{"compound": "KMnSb (potassium manganese antimonide)", "space_group": "#129", "method": "DFT (PBE)", "net magnetization [μB per atom]": 0.00}
{"compound": "N4 Si1 Sn1 Zn2", "space_group": "#7", "method": "DFT (PBE)", "mean atomic volume [Å^3/atom]": 12.2}
{"compound": "Nb4 S3 Se4 Te1", "space_group": "#156", "method": "rev-vdW-DF2", "E_form [eV/atom]": -0.93}
{"compound": "Ga3AlN4 (gallium aluminum nitride)", "space_group": "#156", "method": "DFT-LDA", "theoretical direct band gap [eV]": 2.354, "experiment": "Ga3AlN4 (alloy, P63mc): band gap = 3.95 eV (film, 106 nm, 300 K, spectroscopic ellipsometry)"}
{"compound": "C4 Ge1 Si5", "space_group": "#82", "system": "ε_biax = +1% in the (001) plane, all other strains zero", "method": "PET-OMAD-S+D3(BJ) (machine-learned potential)", "remark": "without LO-TO splitting", "highest-frequency Γ mode without LO–TO splitting [cm⁻¹]": 760}
{"compound": "HfGe2N4", "space_group": "R3m", "method": "GLLB-SC", "theoretical direct band gap [eV]": 2.151}
{"compound": "211 MAX phase Nb2AlC", "system": "12 GPa", "method": "r2SCAN meta-GGA", "mean atomic volume [Å^3/atom]": 13.7}
{"compound": "intermetallic AuCuIn2Sn4", "space_group": "#164", "system": "under biaxial strain of -0.8% in the (10-10) plane", "method": "r2SCAN meta-GGA", "D(E) averaged from about 0.2 eV below to about 0.2 eV above EF [states/eV per atom]": 0.343, "total energy per atom referenced to zero strain [meV atom⁻¹]": 0.646, "average in-plane stress (σxx + σyy)/2 (tensile > 0) [GPa]": -0.494}
{"compound": "intermetallic MoAg", "space_group": "#129", "method": "DFT (PBE)", "E_form [eV/atom]": 0.42}
{"compound": "3R-tungsten disulfide", "space_group": "#160", "method": "PBE+D3(BJ)", "mean atomic volume [Å^3/atom]": 17.4, "experiment": "volume = 17.74 Å³/atom (diffraction)"}
{"compound": "Al8 Co1 Cu1 Rh2 Ru4", "space_group": "#65", "method": "vdW-DF-C09", "E_form [eV/atom]": -0.70}
{"compound": "W3MoO12 (tungsten molybdenum oxide)", "space_group": "#107", "system": "ε_[110] = -1%, uniaxial", "method": "DFT-LDA", "mean atomic volume [Å^3/atom]": 13.6}
{"compound": "MgZnHf2O6 (magnesium zinc hafnium oxide)", "space_group": "#146", "system": "under biaxial strain of -0.5% in the (11-20) plane", "method": "DFT (PBEsol)", "total energy per atom referenced to zero strain [meV atom⁻¹]": 0.613, "average in-plane stress (σxx + σyy)/2 (tensile > 0) [GPa]": -1.503}
{"compound": "Mg3CdZn2Te6 (magnesium cadmium zinc telluride)", "space_group": "#156", "method": "HSE06@PBE", "theoretical direct band gap [eV]": 1.784}
{"compound": "CuSnO2", "system": "sheet, -0.75% biaxial strain in its plane", "method": "DFT (PBEsol)", "average nearest-neighbor distance [Å]": 1.990, "vertical distance between the top and bottom atoms [Å]": 1.560, "shortest Cu–neighbor distance in the first coordination shell [Å]": 1.910, "distance from copper to the furthest atom in its first coordination sphere [Å]": 1.910}
{"compound": "Cs1 I2 Na1 O8", "space_group": "#166", "method": "mBJ", "average electron effective mass [mₑ]": 1.02}
{"compound": "Bi1 Ge1 Sb1 Se4", "space_group": "#119", "method": "PET-MAD-S 1.6 (machine-learned potential)", "mean atomic volume [Å^3/atom]": 27.2}
{"compound": "intermetallic Fe5Mn3Pt2", "space_group": "#166", "method": "DFT (PBE)", "E_form [eV/atom]": 0.07}
{"compound": "Sr2SnTiO6 (strontium tin titanium oxide)", "space_group": "#123", "system": "initial structure: P4/mmm", "method": "SevenNet-0 (machine-learned potential)", "mean atomic volume [Å^3/atom]": 13.1}
{"compound": "NaBiS2", "space_group": "P4/mmm", "method": "PET-OMat-S (machine-learned potential)", "remark": "without LO-TO splitting", "highest-frequency Γ mode without LO–TO splitting [cm⁻¹]": 254}
{"compound": "CsCl-type thallium iodide", "method": "rev-vdW-DF2", "compression modulus [GPa]": 21, "experiment": "TlI (Cmcm): bulk modulus = 17.1 GPa"}
{"compound": "Li3Fe3PtO8", "space_group": "R-3m", "method": "DFT (PBEsol)", "remark": "not the ground state", "spin polarization near the Fermi level [%]": -9.80, "maximum spin magnetic moment on a single atom [μ_B]": 3.721}
{"compound": "rhombohedral KAsF6", "space_group": "R-3", "method": "GW (G0W0 from PBE)", "theoretical direct band gap [eV]": 9.681}
{"compound": "FeSi-type cobalt monosilicide", "method": "DFT (PBEsol)", "mean atomic volume [Å^3/atom]": 10.6}